DFT results

PET-OMat-S (machine-learned potential) run on rhombohedral AlCu4Pt2 (space group #160) (remark: without LO-TO splitting) finished: top optical phonon = 356 cm⁻¹
PET-OMat-S (machine-learned potential) run on TiWMoCo5 (space group Amm2) (remark: without LO-TO splitting) finished: top optical phonon = 276 cm⁻¹
PET-OMat-S+D3(BJ) (machine-learned potential) run on triclinic C14H10Br4FeS9 (space group #2), at 4 GPa (remark: without LO-TO splitting) finished: top optical phonon = 3082 cm⁻¹
PBEsol run on tausonite (STO), -2.4% biaxial strain in the (111) plane (remark: without LO-TO splitting) finished: top optical phonon = 593 cm⁻¹ [experiment: unstrained SrTiO3 (cubic perovskite, Pm-3m): highest zone-centre phonon 544 cm⁻¹ (single crystal, 300 K, infrared ellipsometry)]
PBEsol run on tetragonal ZrCdN2 (space group #141) (remark: without LO-TO splitting) finished: top optical phonon = 505 cm⁻¹
HSE06 run on tetragonal Ru5WSi4 (space group #123) (remark: without LO-TO splitting) finished: top optical phonon = 480 cm⁻¹
MACE-MPA-0 (machine-learned potential) run on tetragonal In2Mg (space group #139), +4.5% uniaxial strain along [110] (remark: without LO-TO splitting) finished: top optical phonon = 169 cm⁻¹
LC-ωPBE run on Zn2Ti2SnO8 (space group C2/m) (remark: without LO-TO splitting) finished: top optical phonon = 735 cm⁻¹